## HgZn$_4$S$_5$ in R3m, (11$\bar{2}$0) slab, 5.8 Å slab
PBEsol results
surface energy: 0.46 J/m²

## ZrSnS$_2$Se$_2$, neutral missing S atom (VS) in a sheet, 36-atom supercell, referenced to the pure elements
PET-OMat-S (machine-learned potential) results
formation energy: 0.79 eV

## KLaTi$_2$O$_6$ in Cm, neutral missing O atom (VO) (site 2 of 4), 30-atom supercell, referenced to the pure elements
PBE results
formation energy: 4.49 eV

## Se$_5$S$_4$ in P1
PBE+D3(BJ) results
remark: doubtful
hole mass (harmonic mean over directions): 0.389 m_e

## Hg$_2$Zn$_3$S$_5$ in R3m
rVV10 results
calculated smallest direct gap: 0.251 eV

## TaSnS2Se2 in Pm, P substituting for Se (next to 2 Sn and 1 Ta), 1 in 8
r2SCAN+D3(BJ) results
density of states within about 0.4 eV of the Fermi level: 0.289 states/eV per atom

## Sr2ZrTiO6 in I4/m, (100) surface, 8.5 Å film
vdW-DF-C09 results
remark: doubtful: it includes the strain energy of another functional's geometry
surface energy: 1.44 J/m²

## MnBi$_2$S$_4$ in R$\bar{3}$m
LDA results
calculated band gap: 0.65 eV

## wurtzite magnesia
SevenNet-l3i5 (machine-learned potential) results
volume: 12.2 Å³ per atom
measured: MgO (Fm-3m): volume = 9.35 Å³/atom (300 K, diffraction)

## ε-InSe in P-6m2, sheet, 3 layers
HSEsol results
calculated smallest direct gap: 1.484 eV
measured: InSe (P-6m2): optical gap = 1.9 eV (film, 2 layers, 300 K, photoluminescence)

## YTiSi in P4/nmm, neutral missing Ti atom (VTi), periodic cell with 24 atoms
PBE results
mean outward shift of the defect site's first shell of neighbours: -0.020 Å
largest shift of a host atom: 0.129 Å

## Ge$_4$Si in C2/m, neutral missing Ge atom (VGe) (site 1 of 4), periodic cell with 30 atoms
r2SCAN0 results
remark: doubtful
net spin moment of the cell: 0.500 μB
largest spin moment on one atom: 0.192 μB